First-principles data

At the DFT (PBE) level, LiMoF4 (P2/c) shows a volume of 11.2 Å³ per atom.

According to r2SCAN meta-GGA, RbUO3Cl (P2_1/m) has a volume of 21.2 Å³ per atom. When it is measured, the volume is 20.88 Å³/atom (296 K, diffraction).

At the r2SCAN meta-GGA level, CsBiS2 (P2_1/c) shows a volume of 37.8 Å³ per atom.

At the r2SCAN meta-GGA level, TlFeSe2 (F222) shows a volume of 26.6 Å³ per atom. When TlFeSe2 (C2/m) is measured, the volume is 25.75 Å³/atom (diffraction).

At the DFT (PBE) level, HfF4 (hafnium(IV) fluoride) (Cmcm) shows a volume of 11.7 Å³ per atom. Measurements on HfF4 (C2/c) find a volume of 11.89 Å³/atom (diffraction).

According to r2SCAN meta-GGA, ZrO2 (P42/nmc) has a volume of 11.3 Å³ per atom. When ZrO2 (P42/nmc) is measured, the volume is 11.13 Å³/atom (diffraction).

According to r2SCAN meta-GGA, SrMg2Sb2 (P-3m1) has a volume of 30.4 Å³ per atom. In experiments on SrMg2Sb2 (P-3m1), the volume is 29.96 Å³/atom (diffraction).

At the PBE0 level, KHCO3 (P1) shows a volume of 14.0 Å³ per atom.

At the r2SCAN meta-GGA level, Ni2BeGe2 (Pnma) shows a volume of 12.0 Å³ per atom.

According to r2SCAN meta-GGA, AgRuF7 (C2/c) has a volume of 16.3 Å³ per atom. In experiments on AgRuF7 (P21/c), the volume is 14.41 Å³/atom (diffraction).

According to r2SCAN meta-GGA, LiMnAs (P4/nmm) has a volume of 17.4 Å³ per atom. In the lab, it shows a volume of 18.72 Å³/atom (diffraction).

At the r2SCAN+rVV10 level, Li2CuAlP2 (I-42d) shows a volume of 14.8 Å³ per atom.

At the DFT (PBE) level, WIrGa (F-43m) shows a volume of 17.5 Å³ per atom.

At the r2SCAN meta-GGA level, ReOs3B (P-3m1) shows a volume of 12.6 Å³ per atom.

According to DFT (PBE), Zr3GeO8 (I-42m) has a volume of 11.2 Å³ per atom. In experiments on it, the volume is 10.91 Å³/atom (diffraction).

At the r2SCAN meta-GGA level, Dy2SiTe (Pm) shows a volume of 27.3 Å³ per atom.